First-principles data

SevenNet-l3i5 (machine-learned potential) gives Fe2RuNi (space group P2/m) a shear modulus (Hill average) of 61.90 GPa, a Young's modulus (Hill average) of 171.1 GPa, a Poisson's ratio (Hill average) of 0.382, a longitudinal speed of sound in a polycrystal of 5.886 km/s, a transverse speed of sound in a polycrystal of 2.569 km/s and an elastic Debye temperature of 377.1 K.

DFT-r2SCAN predicts that Co8Si3Ge (space group Pm) (spins alternating (010) planes) (remark: doubtful: it includes the strain energy of another functional's geometry) has an energy relative to the ferromagnetic start of 35.79 meV per Co atom.

rev-vdW-DF2 gives AgGaSeTe (space group Cm) (on the lattice of InGaSeTe) a density of states within about 0.2 eV of the Fermi level of 0.601 states/eV per atom and a mean Fermi velocity of 4.277 10⁵ m/s.

RPBE gives NaCl-type LiH (-2% biaxial strain in the (001) plane) a computed band gap of 2.85 eV.

DFT-PBEsol predicts that YScAuGa (space group F-43m) has a volume of 20.7 Å³/atom.

PBE+D3(BJ) gives LiAlF4 (space group R-3m) a volume of 9.7 Å³/atom.

DFT (LDA) predicts that Pd8Ge3Si (space group Pmm2) (at 16 GPa) has a volume of 13.2 Å³/atom.

PET-MAD-S 1.6 (machine-learned potential) gives CsNaCl2 (space group Cmcm) a lowest optical phonon at the zone centre (negative if imaginary) of 36.94 cm⁻¹.

GLLB-SC predicts that a 2D slab of WO2 has a computed band gap of 1.97 eV.

SevenNet-l3i5 (machine-learned potential) gives Ba2AgSb (space group Fm-3m) (-1.5% biaxial strain in the (001) plane) an energy relative to the unstrained cell of 2.543 meV/atom and a mean in-plane stress, positive in tension of -0.730 GPa.

DFT-PBEsol predicts that CoNiB2 (space group P21/m) (-2.4% uniaxial strain along [001]) has a longest distance from Ni to its first shell of neighbours of 2.167 Å and a mean transverse strain of 0.737 %.

DFT-PBEsol predicts that VW2 (space group Fmmm) (+1.6% biaxial strain in the (001) plane, other dimensions held) has a mean distance to the nearest neighbour of 2.646 Å, a shortest distance from W to its first shell of neighbours of 2.646 Å and a longest distance from W to its first shell of neighbours of 3.173 Å.

DFT-PBE predicts that Zn2AgAl (space group F-43m) has a density of states within about 0.2 eV of the Fermi level of 0.384 states/eV per atom, a mean Fermi velocity of 12.40 10⁵ m/s, a Drude plasma energy (mean over directions) of 9.740 eV and a resistivity times mean free path, ρλ (mean over directions) of 6.535 10⁻¹⁶ Ω m².

PET-MAD-S 1.6 (machine-learned potential) gives GaSb (space group Immm) a bulk modulus of 59 GPa. Measurements on GaSb (F-43m) find a bulk modulus of 56 GPa (polycrystal, 298 K).

rVV10+U gives La2ZnTiO6 (space group Fm-3m) (remark: doubtful) a hole mass (harmonic mean over directions) of 0.852 m_e.

rSCAN predicts that Hf3N4 (space group Fd-3m) has a volume of 13.1 Å³/atom. Experiment gives Hf3N4 (I-43d) a volume of 10.75 Å³/atom (diffraction).

DFT-PBE gives GaNbO4 (space group Pmc21) a computed smallest direct gap of 2.068 eV.

DFT-PBE predicts that TaCo6In (space group P63/mmc) has a formation energy of 0.06 eV/atom.

MACE-MPA-0 (machine-learned potential) gives Pb2NbSnO6 (space group P4mm) (remark: doubtful: it relaxed to a cell whose proportions differ from the given one's by over 8%) a volume of 15.6 Å³/atom.

DFT-r2SCAN gives AgCuAl3 (space group Cm) a lattice constant a of 8.805 Å, a lattice constant b of 2.882 Å, a lattice constant c of 6.910 Å, a density of 5.518 g/cm³, a mean distance to the nearest neighbour of 2.642 Å and a β of the conventional cell of 120.0 °.

DFT-PBE gives L10 PtPd (space group P4/mmm) (-1.5% biaxial strain in the (001) plane) a density of states within about 0.2 eV of the Fermi level of 1.791 states/eV per atom.

DFT-PBE gives Cd3Hg3Zn2Se8 (space group Cmm2) a formation energy of -0.47 eV/atom.

r2SCAN+D3(BJ) predicts that VMo3Te2S6 (space group Pm) (-0.8% uniaxial strain along [100]) has a density of states within about 0.4 eV of the Fermi level of 0.344 states/eV per atom, an energy relative to the unstrained cell of 0.677 meV/atom and a uniaxial stress, positive in tension of -1.361 GPa.

MACE-MPA-0 (machine-learned potential) predicts that MnCrAl2 (space group Fm-3m) has a bulk modulus of 96 GPa.

DFT-r2SCAN gives CdNi2O4 (space group Fd-3m) (spins ferromagnetic) a magnetic moment of 0.29 μB/atom.

PET-MAD-S 1.6 (machine-learned potential) gives SnGeSeTe (space group Pmm2) (+1.5% biaxial strain in the (001) plane, other dimensions held) (remark: without LO-TO splitting) a highest zone-center phonon of 168 cm-1.

DFT-PBEsol gives NiRu (space group P4/mmm) a density of 11.12 g/cm³, a mean distance to the nearest neighbour of 2.564 Å, a lattice constant a of 2.566 Å, a lattice constant c of 3.623 Å and a mean distance from the Ru site to its 12 nearest neighbours of 2.564 Å.

PET-OMat-S (machine-learned potential) gives YNi2B2C (space group I4/mmm) (-2% biaxial strain in the (001) plane) a volume of 10.6 Å³/atom.

PET-MAD-S 1.6 (machine-learned potential) gives SnMgSeTe (space group P3m1) a volume of 33.8 Å³/atom.

PBE+U gives ScMn4B3O10 (space group Cm) a magnetic moment of 0.00 μB/atom.

PET-OMat-S (machine-learned potential) predicts that Ag3Co3Sn2 (space group R-3m) has a bulk modulus of 102 GPa.

DFT-PBE predicts that Co2HfSi2 (space group I4/mmm) (at 4 GPa) has a lattice constant a of 3.709 Å, a lattice constant c of 9.581 Å, a density of 8.881 g/cm³, a mean distance to the nearest neighbour of 2.358 Å, a shortest distance from Hf to its first shell of neighbours of 2.866 Å and a longest distance from Hf to its first shell of neighbours of 3.029 Å.